DFT results

TlCuSe2 (space group I-42d); r2SCAN+rVV10; volume per atom 25.2 Å3/atom [observed: volume = 24.81 Å³/atom (diffraction)]